crystal	symmetry	system	theory	remark	result	lab value
Ag₃Cu₃La₂Sr	P6̄2m	-	TASK	-	DOS within ~0.2 eV of EF 0.568 states/eV per atom	-
La₃S₇Ta	Cmcm	+3% biaxial strain in the (001) plane	PET-OMAD-S+D3(BJ) (machine-learned potential)	-	cell volume per atom 23.1 Å³ per atom	-
Cr₂NbW	Fm3̄m	-	revTPSS	-	DOS within ~0.2 eV of EF 0.627 states/eV per atom; average electron speed at the Fermi level 5.081 10⁵ m/s	-
MoPd₄	R3̄m	-	EAM (force field)	-	cell volume per atom 15.3 Å³ per atom	-
Cs2NpCl6	Fm-3m	-	PET-OMat-S+D3(BJ) (machine-learned potential)	-	G_VRH 6.00 GPa; Hill Young's modulus EH 15.53 GPa; elastic stiffness constant C11 18.17 GPa; elastic stiffness constant C12 9.64 GPa; elastic stiffness constant C44 7.55 GPa; Poisson's ratio (Hill) 0.293	-
N₃NbVZr	Imm2	-1.6% biaxial strain in the (001) plane	GGA-PBEsol	-	net spin moment 0.04 μ_B/atom	-
Ge₃MoW₄	I4/mcm	-	DFT-LDA	-	DOS within ~0.4 eV of EF 0.612 states/eV per atom	-
Pb4MnSe2Te3	I4mm	-1.2% biaxial strain in the (001) plane	GGA-PBEsol	not the ground state; doubtful: the gap is so narrow that the bands may be crossed or inverted	calculated VBM–CBM gap 0.06 eV	-
Cd₅S₄Se	I4/m	-	PET-OMat-S (machine-learned potential)	-	G_VRH 33.25 GPa; Hill Young's modulus EH 86.17 GPa; elastic stiffness constant C11 115.4 GPa; elastic stiffness constant C12 48.08 GPa; elastic stiffness constant C13 47.26 GPa; elastic stiffness constant C33 116.6 GPa	-
C₂₆H₁₂F₆N₂S₄	P1̄	-	PET-MAD-S 1.6+D3(BJ) (machine-learned potential)	doubtful: the cell isn't fully relaxed	formation energy -0.26 eV/atom	-
AlCo₃W₂	P4/mmm	on the lattice of Ti2Co3Al	TM	-	DOS within ~0.2 eV of EF 0.620 states/eV per atom; spin polarization ratio near the Fermi energy 5.35 %; largest atomic spin magnetic moment 1.616 μ_B	-
BaGeLi₂O₄	I4̄2m	-	PBEsol+D3(BJ)	doubtful	directional harmonic mean hole mass ⟨1/mh*⟩⁻¹ 1.112 m₀	-
PbCdTe2	Amm2	-	vdW-DF2	doubtful	average electron speed at the Fermi level 3.339 10⁵ m/s	-
Ba₃C₃N₃Rh	P6₃/m	at 4 GPa	GGA-PBEsol	-	calculated Eg (direct) 1.151 eV	-
CuMo₄Ti	F4̄3m	-	r²SCAN	-	bulk elastic modulus 190 GPa	-
Cu₈Pd	I4/mmm	+1.2% uniaxial strain along [001]	MVS	doubtful: the k-mesh, or the interpolation on it, may be too coarse	DOS within ~0.2 eV of EF 0.274 states/eV per atom	-
CdCrO₁₀Si₄	P4/ncc	-	PBEsol+DMFT	-	largest long-lived d-shell local moment in the paramagnetic state 3.904 μ_B; largest instantaneous d-electron local moment 3.959 μ_B	-
Hf2AuAg	Pmma	-	PET-OMAD-S (machine-learned potential)	-	bulk elastic modulus 135 GPa	-
CaSn2S3	P-3m1	at 3 GPa	HSE	-	cell volume per atom 23.3 Å³ per atom	-
BSe	R3̄m	-	HSE03	-	calculated VBM–CBM gap 2.62 eV	-
Cl₃CuMg	R3̄	-	PET-OMAD-S (machine-learned potential)	-	cell volume per atom 21.2 Å³ per atom	-
orthorhombic GeSe	-	+1.5% uniaxial strain along [010], other dimensions held	r²SCAN+rVV10	doubtful	directional harmonic mean hole mass ⟨1/mh*⟩⁻¹ 1.290 m₀	-
Al₃Ge₂NiY₃	P6̄2m	-	GGA-PBEsol	-	power reflection coefficient at 589 nm 52.60 %; n at 589 nm 4.187; imaginary refractive index (589 nm) 2.904; n at 193 nm 1.158; imaginary refractive index (193 nm) 2.192	-
AlC₂Fe₆Sn	Fm3̄m	-	GGA-PBEsol	-	cell volume per atom 10.4 Å³ per atom	-
In₅ZnZr₄	P4/mmm	on the lattice of MgZr4In5	r²SCAN	-	DOS within ~0.2 eV of EF 0.531 states/eV per atom	-
Cr₄MgMo	F4̄3m	-	PBEsol+DMFT	-	largest long-lived d-shell local moment in the paramagnetic state 0.141 μ_B; largest instantaneous d-electron local moment 1.988 μ_B; mass enhancement m*/m 1.257	-
Fe6OF11	Amm2	-	PBE+U	-	length of lattice vector a 3.238 angstrom; unit cell dimension b 20.52 angstrom; c 6.775 angstrom	-
Hf2Ti2BiSb	I4mm	-	HSE	-	DOS within ~0.2 eV of EF 0.446 states/eV per atom	-
Ba₂NiPtSb₂	P6̄m2	-	r²SCAN	without LO-TO splitting	highest Γ-point phonon frequency 193 cm-1	-
Ag₃CuS₈Si₂Zn₂	P1	-2% uniaxial strain along [010]	r²SCAN	-	distance from sulfur to the furthest atom in its first coordination sphere 2.555 angstrom; strain averaged over the two transverse directions 0.688 %	-
BiO₄Ta	I4₁/amd	-	GGA-PBEsol	-	calculated VBM–CBM gap 2.80 eV	BiO4Ta (P-1): band gap = 2.77 eV (powder, UV-visible diffuse reflectance)
Sc2SiSe	R-3m	+3% uniaxial strain along [11-20]	r²SCAN	-	calculated VBM–CBM gap 0.00 eV	-